1. delafossite AgLuO<sub>2</sub>, Pb-for-Ag substitution, 1 out of 7: DFT (PBEsol) substitution energy 0.40 eV
2. In<sub>4</sub>S<sub>3</sub>Te<sub>3</sub> [Cm]: PET-OMat-S+D3(BJ) (machine-learned potential) (remark: without LO-TO splitting) top optical phonon 295 cm-1
3. CoMoSi [F-43m], neutral Si-on-Mo antisite defect, 24-atom host supercell: DFT (PBE) mean outward shift of the defect site's first shell of neighbours 0.011 Å, largest shift of a host atom 0.018 Å
4. InAlSc<sub>8</sub>N<sub>10</sub> [P2/m]: DFT-LDA shear modulus (Hill average) 157.7 GPa, Young's modulus (Hill average) 384.1 GPa, highest zone-centre vibration of the computed cell 688.9 cm⁻¹, energy of mixing from Sc4InN5 and Sc4AlN5 in the R-3m structure 12.11 meV/atom, Poisson's ratio (Hill average) 0.218, longitudinal speed of sound in a polycrystal 9.412 km/s
5. Ga2TeSe [P3m1]: PET-OMat-S+D3(BJ) (machine-learned potential) shear modulus (Hill average) 17.68 GPa, Young's modulus (Hill average) 44.07 GPa, elastic constant C11 77.78 GPa, elastic constant C12 22.17 GPa, elastic constant C13 11.43 GPa, elastic constant C33 36.34 GPa
6. delta1-molybdenum mononitride, (11-20) surface plane, 5.7 Å thin film: DFT-LDA work function 4.46 eV; vs observed: MoN (phase not stated): work function = 5.33 eV (capacitor top electrode material)
7. MnFe2Co [P4mm], (110) surface, 6.0 Å film: r2SCAN meta-GGA (remark: doubtful: it includes the strain energy of another functional's geometry) surface energy 2.26 J/m2
8. SnSiO<sub>4</sub>, (100)-oriented film, ~9 Å thick, indexed on the ordered crystal's axes: HSE06@PBE calculated smallest direct gap 3.587 eV
9. demicheleite-(I) (bismuth sulfoiodide), (010) surface plane, 8.3 Å thin film: PW91 (remark: doubtful: it includes the strain energy of another functional's geometry) surface energy 0.22 J/m2
10. lithium thioantimonite (Li<sub>3</sub>SbS<sub>3</sub>) [R-3], neutral S monovacancy, 28-atom host supercell: DFT (PBEsol) mean outward shift of the defect site's first shell of neighbours 0.069 Å, largest shift of a host atom 0.333 Å
11. spinel cadmium gallate, neutral Ga-on-Cd antisite defect, 28-atom host supercell: AM05 calculated widest gap near the Fermi level 1.493 eV, calculated gap between filled and empty levels 0.000 eV; vs observed: undoped CdGa2O4 (Fd-3m): band gap = 3.5 eV (powder, diffuse reflectance)
12. Mo<sub>2</sub>W<sub>2</sub>SeS<sub>3</sub>Te<sub>4</sub>, two-dimensional (2D) nanosheet: HSE06@PBE (remark: doubtful) electron affinity 4.17 eV
13. Bi<sub>2</sub>SbAsSeTe<sub>5</sub> [Pm], two-dimensional (2D) nanosheet, 1L: HSE06@PBE calculated smallest direct gap 1.155 eV
14. zinc-blende GaAs [F-43m], Sn substituting for As, 1 in 16: DFT-LDA (remark: doubtful: it includes the strain energy of another functional's geometry) substitution energy 1.39 eV
15. Cd<sub>2</sub>AsCl [R3m]: PBE+D3(BJ) (remark: doubtful: it includes the strain energy of another functional's geometry) energy of formation -0.35 eV/atom
16. VNb<sub>2</sub>Ta<sub>3</sub>N<sub>6</sub> [P31m]: DFT (PBE) volume 11.3 Å³/atom